DFT results

## tetragonal Ba3In2O6 (I4/mmm, tetragonal), Cs at the Ba position (CsBa) (22-fold site), 1 out of 9
PBEsol results
calculated largest spacing between adjacent energy levels near the Fermi level: 1.121 eV
calculated energy of the lowest unoccupied state relative to the highest occupied state: 0.000 eV
expt.: undoped Ba3In2O6 (tetragonal, I4/mmm): band gap 2.8 eV (powder)

## RbKPb2I6 (R3), neutral K interstitial, 30-atom cell
HSE06 results
calculated largest spacing between adjacent energy levels near the Fermi level: 2.655 eV
calculated energy of the lowest unoccupied state relative to the highest occupied state: 0.000 eV

## rhombohedral Al5Ga2Sb7 (R3m, rhombohedral), neutral Sb monovacancy (VSb) (site 7 of 7), 42-atom supercell
HSE06 results
remark: doubtful
calculated largest spacing between adjacent energy levels near the Fermi level: 0.284 eV

## Sr8AuP5 (I-4)
LDA results
calculated largest spacing between adjacent energy levels near the Fermi level: 1.002 eV
calculated energy of the lowest unoccupied state relative to the highest occupied state: 1.002 eV

## AgAlO2 (P63/mmc)
B3PW91 results
calculated largest spacing between adjacent energy levels near the Fermi level: 3.249 eV
calculated energy of the lowest unoccupied state relative to the highest occupied state: 3.249 eV
expt.: AgAlO2 (Pna21): band gap 2.8 eV (powder)

## CaAgRhH6 (F-43m), neutral Ag vacancy, 72-atom cell
revTPSS results
calculated largest spacing between adjacent energy levels near the Fermi level: 2.610 eV
calculated energy of the lowest unoccupied state relative to the highest occupied state: 0.000 eV

## Ba5Nb4O15 (P-3m1), Sn substituting for Nb (6-fold site), 1 in 4
PBEsol results
remark: doubtful: the moment doesn't fit the electron count, so bands are partly filled on this k-mesh
calculated largest spacing between adjacent energy levels near the Fermi level: 3.232 eV
calculated energy of the lowest unoccupied state relative to the highest occupied state: 0.000 eV
expt.: undoped Ba5Nb4O15 (P-3m1): band gap 3.78 eV (powder, diffuse reflectance)

## cubic F6GaY (Fm-3m, cubic)
PBEsol results
calculated largest spacing between adjacent energy levels near the Fermi level: 6.710 eV
calculated energy of the lowest unoccupied state relative to the highest occupied state: 6.710 eV

## tetragonal KMg4Sb3 (P4/mmm, tetragonal)
HSE06 results
calculated largest spacing between adjacent energy levels near the Fermi level: 1.229 eV
calculated energy of the lowest unoccupied state relative to the highest occupied state: 1.229 eV

## AgCuAl2S4 (I-42m)
LDA results
calculated largest spacing between adjacent energy levels near the Fermi level: 1.141 eV
calculated energy of the lowest unoccupied state relative to the highest occupied state: 1.141 eV

## orthorhombic LuO5ScZr (Cmc21, orthorhombic)
r2SCAN+D3(BJ) results
calculated largest spacing between adjacent energy levels near the Fermi level: 4.861 eV
calculated energy of the lowest unoccupied state relative to the highest occupied state: 4.861 eV

## triclinic Pb7Se8Sn (P-1, triclinic), neutral Pb monovacancy (VPb) (site 3 of 4), 32-atom supercell
HSE06 results
calculated largest spacing between adjacent energy levels near the Fermi level: 0.702 eV
calculated energy of the lowest unoccupied state relative to the highest occupied state: 0.702 eV

## Sc2Ga2AlN5 (C2/m), O substituting for N (next to 4 Ga and 2 Sc), 1 in 15
HSE06 results
calculated largest spacing between adjacent energy levels near the Fermi level: 2.701 eV
calculated energy of the lowest unoccupied state relative to the highest occupied state: 0.000 eV

## CaGeO3 wollastonite
r2SCAN0 results
calculated largest spacing between adjacent energy levels near the Fermi level: 6.658 eV
calculated energy of the lowest unoccupied state relative to the highest occupied state: 6.658 eV

## triclinic HfS3SeSn (P-1, triclinic), Cl at the Se position (ClSe), 1 out of 4
r2SCAN+D3(BJ)-ATM results
calculated largest spacing between adjacent energy levels near the Fermi level: 1.138 eV
calculated energy of the lowest unoccupied state relative to the highest occupied state: 0.000 eV

## orthorhombic perovskite KNbO3, Sn at the Nb position (SnNb), 1 out of 8
r²SCAN results
remark: doubtful: the moment doesn't fit the electron count, so bands are partly filled on this k-mesh
calculated largest spacing between adjacent energy levels near the Fermi level: 2.637 eV
calculated energy of the lowest unoccupied state relative to the highest occupied state: 0.000 eV